First-principles data

B1 BaS; rSCAN; ν_VRH 0.251; longitudinal sound velocity vl (polycrystalline) 4.353 km s⁻¹; S-wave velocity of the polycrystalline material 2.510 km s⁻¹; ΘD (elastic) 257.5 K
PbSe, 2D form, -2% equibiaxial in-plane strain; GGA-PBEsol; CBM effective mass 0.10 m_e
cinnabar-type HgTe, (0001) plane strained biaxially by -0.5%; r²SCAN (remark: doubtful); mean electronic dielectric constant ε∞ 12.41; long-wavelength refractive index n∞ averaged over polarisation directions 3.523; vs experimental value: HgTe (phase not stated): electronic permittivity = 14 (1.4e+18 carriers per cm³, 296 K, n-type, background value at plasma edge, in 22.4 kG field, infrared magnetoplasma reflection); unstrained HgTe (F-43m): refractive index = 3.7
AuAlSe2 (Pmn21); PBE+D3(BJ); hole effective mass (harmonic mean over directions) 0.258 m_e
2H-SiC (P63mc), +2% biaxial strain in the (11-20) plane; GFN1-xTB (tight binding); calculated minimum vertical band gap 3.988 eV; vs experimental value: unstrained SiC (3C, F-43m): smallest direct gap = 6.0 eV (298 K)
Ga4Al4N7As (Pm), at 3 GPa; GGA-PBE; calculated VBM–CBM gap 0.0 eV
YH2F (#123); vdW-DF-C09 (remark: without LO-TO splitting); highest Γ-point phonon frequency 1431 1/cm
CrMn2Si (#225); PET-OMat-S (machine-learned potential); volume 11 Å3/atom
Ta3Nb4VN8 (#8); SevenNet-l3i5 (machine-learned potential); formation energy from the elements -1.1 eV atom⁻¹
In2AlN2As (P3m1); GGA-PBE (remark: doubtful: the cell is unstable against strain in DFT); C11 134.7 GPa; C12 61.91 GPa; C13 15.07 GPa; C33 40.80 GPa; C44 -24.25 GPa
Ga2TeSe, 2D form, ε = +4.5% along the shortest lattice translation, zero transverse strain; GGA-PBE (remark: doubtful); valence band maximum below the vacuum level 5.7 eV
Zn2As2O7 (C2/m); PBE0@PBE; calculated VBM–CBM gap 4.7 eV
rutile SnO2 (#136), at p = 4.5 GPa; GW (G0W0@PBE); calculated VBM–CBM gap 2.4 eV; vs experimental value: SnO2 (P42/mnm) at ambient pressure: band gap = 3.6 eV (300 K, optical)
HfZrGe2O8 (C222); SevenNet-l3i5 (machine-learned potential); modulus of rigidity (Hill average) 52.68 GPa; modulus of elasticity (Hill average) 142.8 GPa; ν_VRH 0.355; longitudinal sound velocity vl (polycrystalline) 6.327 km s⁻¹; S-wave velocity of the polycrystalline material 2.998 km s⁻¹; ΘD (elastic) 429.1 K
SnAl2 (#180); PET-OMat-S (machine-learned potential); modulus of rigidity (Hill average) 7.31 GPa; modulus of elasticity (Hill average) 21.00 GPa; C11 69.98 GPa; C12 52.05 GPa; C13 43.61 GPa; C33 83.74 GPa
Ca2YCr3O8 (#123); r²SCAN; maximum spin magnetic moment on a single atom 2.700 μ_B
Mg2Cd2Te3Se (#5), (001) plane strained biaxially by -0.5%; PW91; hole effective mass (harmonic mean over directions) 0.304 m_e
Li4RuCoO6 (C2); PBE+U; maximum spin magnetic moment on a single atom 1.900 μ_B
AgNaO (#123), at p = 2.5 GPa; GGA-PBEsol (remark: doubtful); density of states N(E) averaged over approximately EF ± 0.2 eV 0.072 states/eV per atom
CsRbAgAsCl6 (F-43m), on the lattice of CsRbAgSbCl6; r²SCAN; CBM effective mass 0.35 m_e
PtSSe (#12), (001) plane strained biaxially by -0.8%; PBE+D3(BJ) (remark: doubtful); density of states N(E) averaged over approximately EF ± 0.2 eV 0.150 states/eV per atom
alpha-Ga2O3 (R-3c), +3% shear strain between [0001] and [1-100]; GGA-PBEsol; nearest-neighbor distance averaged over all atoms 1.925 Å; shortest center-to-vertex distance in the Ga coordination polyhedron 1.921 Å; d_max from Ga to its first coordination shell 2.115 Å
CdZnSeTe (#160), (10-10) plane strained biaxially by -3.6%; optB88-vdW; strain-induced change in total energy 18.73 meV per atom; average in-plane stress (σxx + σyy)/2 (tensile > 0) -2.724 GPa
CoNiSi4 (R-3m), +3% biaxial strain in the (0001) plane; CHGNet 0.3.0 (machine-learned potential); volume 13 Å3/atom